| Formula | Space group | System | experiment | Theory | Average volume per atom [Å³ per atom] |
|---|---|---|---|---|---|
| AuAg8In2Sb | Amm2 | -1.6% biaxial strain in the (001) plane | - | MACE-MPA-0 (machine-learned potential) | 19 |
| A-type gadolinium(III) oxide | - | - | Gd2O3 (Ia-3): volume = 15.70 Å³/atom (diffraction) | rigid-ion Morse (force field) | 15 |
| NiSi2 | Fm-3m | at 1.5 GPa | NiSi2 (Fm-3m) at ambient pressure: volume = 13.17 Å³/atom (diffraction) | DFT-PBEsol | 13 |
| cubic silver tantalate | Pm-3m, no. 221 | - | AgTaO3 (R3c): volume = 12.10 Å³/atom (diffraction) | DFT (LDA) | 12 |
| SrAu5 | P6/mmm | - | volume = 21.10 Å³/atom (diffraction) | DFT-PBE | 22 |
| trigonal InGa$_{2}$N$_{3}$ (indium gallium nitride) | P3m1, no. 156 | - | - | DFT (LDA) | 13 |
| tetragonal Li$_{2}$BrCl | P4/mmm, no. 123 | - | - | DFT-PBEsol | 18 |
| HfTa2C3 | P-3m1 | - | - | WC | 11 |